First-principles data

C1 Cd1 N2 in R-3m, (11-20)-plane biaxial strain: +1.5%; HSE06+BSE; EB of the lowest-lying direct exciton 0.411 eV; index of refraction n at a wavelength of 589 nm accounting for electron-hole attraction 2.161
intermetallic Mg2GaSn in I4/mmm; HISS+SOC; mean atomic volume 21.1 Å^3/atom
cadmium aluminum selenide (CdAl2Se4) in Cccm; r2SCAN meta-GGA; mean atomic volume 24.4 Å^3/atom; vs experiment: CdAl2Se4 (I-4): volume = 25.20 Å³/atom (diffraction)
Ag1 B1 C4 P4 in P-43m; r2SCAN meta-GGA; mean atomic volume 27.4 Å^3/atom
BaPt2Zn2 in I4/mmm, +3.38% shear strain between [100] and [001]; r2SCAN meta-GGA; average DOS within approximately ±0.2 eV of the Fermi level 0.344 states/eV per atom; energy difference ΔE with respect to the unstrained lattice 2.888 meV/atom; shearing stress 1.286 GPa
gallium arsenide (GaAs) in P4_2/mnm; r2SCAN meta-GGA (remark: without LO-TO splitting); highest-frequency Γ mode without LO–TO splitting 282 cm-1; vs experiment: GaAs (F-43m): highest zone-centre phonon = 268.2 cm⁻¹ (far-infrared ellipsometry)
C2 N2 Nb3 Ti1 in Pmm2; HSE12+SOC; theoretical electronic band gap 0.00 eV
ordered Cs0.5Rb0.5CdAs in P-3m1; DFT (PBEsol); K0 28 GPa
Ag2 Au1 Ca3 Pt3 Sr3 in C2, (100)-plane biaxial strain: +2.4%; r2SCAN meta-GGA; longest Ag–X distance (X = first-shell neighbor) 3.450 angstrom; (100) out-of-plane strain -1.578 %
Cu5InAl4 in P4/mmm; optB86b-vdW; average DOS within approximately ±0.2 eV of the Fermi level 0.283 states/eV per atom
ordered TiPtGe0.5Sn0.5 in R3m; B3LYP; theoretical electronic band gap 1.87 eV
Al2 B1 In1 P4 in P3m1; TM; theoretical direct band gap 0.292 eV